compound	symmetry	system	theory	result	measured
hexagonal Ti$_5$Pb$_3$O	#193	-	r²SCAN	total magnetic moment per atom 0.00 μ_B/atom	-
rhombohedral Li$_6$Sb	#166	-	r²SCAN	total magnetic moment per atom 0.00 μ_B/atom	-
LiOsBe3Si	R3m	-	GGA-PBEsol	density 7.04 g/cm3; DOS at the Fermi level 0.49 per eV per atom	-
ThAu2Pb	Fm-3m	-	r²SCAN	density 14.52 g/cm3; energy relative to competing phases 5 meV atom⁻¹; E$_{coh}$ per atom 4.49 eV atom⁻¹; DOS at the Fermi level 0.35 per eV per atom	-
hexagonal TiBeSi	#194	-	r²SCAN	V/N 12.6 Å^3/atom	-
cubic PdSe$_2$	#205	-	r²SCAN+rVV10, from the optical spectrum	intraband plasma frequency 3.53 eV	-
orthorhombic Li$_2$MgPdO$_3$	#59	temperature: 300	Boltzmann equation in r²SCAN	average κ$_L$ at 300 K (BTE, r2SCAN) 14.14 W m-1 K-1; lattice thermal conductivity along the least conductive direction at 300 K (r2SCAN) 5.99 W m-1 K-1; lattice thermal conductivity anisotropy κ$_{max}$/κ$_{min}$ at 300 K (r2SCAN) 4.6; mean phonon Γ/ω (r2SCAN, 300 K) 1.7 %; wave-like tunneling fraction of the lattice thermal conductivity at 300 K from the Boltzmann transport equation with r2SCAN 3 %	-
tetragonal LaBr$_2$	#139	-	r²SCAN+rVV10	V/N 29.2 Å^3/atom	LaBr2 (P63/mmc): volume 33.71 Å³/atom (diffraction)
orthorhombic Zn$_3$F$_7$	#47	-	r²SCAN+rVV10	V/N 13.1 Å^3/atom	-
KY2CuS4	Cmcm	-	DD-r²SCANH with spin-orbit coupling	calculated band gap 2.25 eV	-
triclinic BiBeF$_5$	#1	-	r²SCAN+rVV10	static dielectric constant 11.0	-
rhombohedral LiCaCl$_3$	#167	-	HSE	calculated band gap 7.00 eV	-
Hg2SeS	R3m	-	HSE06+D3	ΔH$_f$ -0.25 eV atom⁻¹	-
orthorhombic AsSBr	#40	-	the Bethe-Salpeter equation (on r²SCAN's bands)	BSE binding energy of the lowest singlet exciton 0.332 eV; energy of the first bright exciton relative to the lowest singlet exciton 0.000 meV; first bright exciton's total oscillator strength 0.28 per nm³; polarization-maximized oscillator strength of the lowest bright excitonic transition 0.8 per nm³	-
rhombohedral ordered Sn$_{0.5}$Ge$_{0.5}$Te	#160	-	r²SCAN	optical dielectric constant 21.34	-
cubic LiSbS$_2$	#227	-	HSE	calculated smallest direct band-gap energy E$_g$,dir 2.15 eV	-